DFT results

formula & symmetry & case & expt. & method & remark & result \\
\hline
Ti$_{2}$ZnAl$_{3}$ & - & thin (100)-oriented layer, thickness t ≈ 8 Å (ordered-cell indices), Ga substitution at the outermost Al sites & - & PBEsol & - & density of states N(E) averaged over approximately E$_{F}$ ± 0.2 eV 0.649 states/eV per atom \\
tetragonal NiAu$_{4}$ & #87 & - & - & PBEsol & - & volume per atom 16.0 Å3/atom \\
monoclinic niobium diarsenide & #12 & $\mathrm{Bi_{As}}$ (8-fold site), 1 out of 24 & undoped NbAs2 (C2/m): band gap = 0 eV (a metal, no gap) & CAM-B3LYP+SOC & - & calculated largest spacing between adjacent energy levels near the Fermi level 0.347 eV; calculated gap between the highest occupied and lowest unoccupied levels 0.347 eV \\
orthorhombic Hf$_{3}$TiIn & #63 & - & - & PBEsol & - & density of states N(E) averaged over approximately E$_{F}$ ± 0.4 eV 1.008 states/eV per atom; Hill shear modulus 49.40 GPa; E$_{VRH}$ 129.2 GPa; Poisson's ratio from the Hill-averaged bulk and shear moduli 0.308 \\
AgAs2 & P21/c & - & - & PBEsol & - & hole conductivity effective mass (directional harmonic mean) 0.340 m_0; Hill shear modulus 21.43 GPa; E$_{VRH}$ 57.59 GPa; Poisson's ratio from the Hill-averaged bulk and shear moduli 0.344; longitudinal sound speed in the polycrystalline material 3.735 km/s \\
Ag5Sn & - & (010) film, about 9 Å thick ({110} on the underlying cubic axes), with Cu for the outermost Ag & - & HSE06 & - & calculated band gap 0.00 eV \\
TaAu5 & C2/m & (110) surface, 11.1 Å film & - & r2SCAN & - & work function φ 4.97 eV \\
Pd3Au4 & Immm & - & - & r2SCAN & - & volume per atom 16.4 Å3/atom \\
monoclinic AgCrTiS$_{4}$ & #3 & - & - & r2SCAN & - & cell parameter a 5.997 Å; b 6.937 Å; length of lattice vector c 6.454 Å \\
Rh$_{6}$CoPt$_{2}$ & - & thin (100)-oriented layer, thickness t ≈ 11 Å (ordered-cell indices), Ru substitution at the outermost Rh sites & - & r2SCAN & - & density of states N(E) averaged over approximately E$_{F}$ ± 0.2 eV 1.205 states/eV per atom; spin polarisation near the Fermi level 5.92 %; largest local spin magnetic moment μ$_{spin}$ 2.269 Bohr magnetons \\
monoclinic MgHg$_{3}$Zn$_{2}$S$_{6}$ & #8 & neutral $\mathrm{V_{S}}$ (next to 3 Hg and 1 Mg), 36-atom supercell, elemental reference states & - & WC & doubtful: it includes the strain energy of another functional's geometry & energy of formation 2.54 eV \\
BaIrPdIn2 & P4/nmm & - & - & PET-OMat-S (machine-learned potential) & without LO-TO splitting & highest optical phonon frequency at Γ 161 cm⁻¹ \\
orthorhombic Hf$_{2}$Zn$_{2}$Ga (110) surface & #65 & film 8.0 angstroms in thickness & - & HSE12+SOC & - & work function φ 3.78 eV \\
monoclinic Y$_{2}$ScInN$_{4}$ & #12 & $\mathrm{Mg_{In}}$, 1 out of 4 & - & HSE06 & - & substitution energy E$_{sub}$ -0.23 eV \\
trigonal RhCu$_{3}$Al$_{6}$ & #156 & - & - & r2SCAN & - & volume per atom 14.8 Å3/atom \\
rhombohedral AgCu$_{6}$ & #148 & - & - & PET-MAD-S 1.6 (machine-learned potential) & - & volume per atom 12.4 Å3/atom \\
Ni$_{3}$InAl$_{2}$ & - & thin (110)-oriented layer, thickness t ≈ 8 Å (ordered-cell indices), Ga substitution at the outermost Al sites & - & HSE06 & - & density of states N(E) averaged over approximately E$_{F}$ ± 0.2 eV 0.355 states/eV per atom \\
tetragonal Mg$_{6}$VFeO$_{8}$ & #123 & neutral antisite vanadium on the Mg sublattice (site 1 of 3), 32-atom supercell & - & optB86b-vdW & - & density of states N(E) averaged over approximately E$_{F}$ ± 0.4 eV 0.367 states/eV per atom; spin polarisation near the Fermi level 10.00 %; net spin magnetic moment per cell 15.36 Bohr magnetons; largest local spin magnetic moment μ$_{spin}$ 3.292 Bohr magnetons \\
Sr2SbBr & R-3m & (11-20) surface, 9.5 Å film & - & HSE12 & - & electron affinity χ 2.51 eV \\
Mg3IrAu2 & P4/mmm & - & - & PBEsol & - & density of states N(E) averaged over approximately E$_{F}$ ± 0.2 eV 0.299 states/eV per atom \\
tetragonal Ti$_{5}$ZnSb$_{2}$ (101) surface & #140 & film 4.6 angstroms in thickness & - & HSE06 & - & calculated band gap 0.00 eV \\
monoclinic LiCrBr$_{4}$ & #10 & - & - & TASK & - & largest local spin magnetic moment μ$_{spin}$ 3.353 Bohr magnetons \\
hexagonal MgMnZn$_{4}$Se$_{6}$ & #174 & - & - & PBEsol & - & density of states N(E) averaged over approximately E$_{F}$ ± 0.4 eV 0.056 states/eV per atom; spin polarisation near the Fermi level 73.69 %; largest local spin magnetic moment μ$_{spin}$ 4.052 Bohr magnetons \\
tetragonal W$_{3}$B$_{2}$ & #127 & $\mathrm{Ga_{B}}$, 1 out of 12 & - & r2SCAN & - & density of states N(E) averaged over approximately E$_{F}$ ± 0.4 eV 0.427 states/eV per atom \\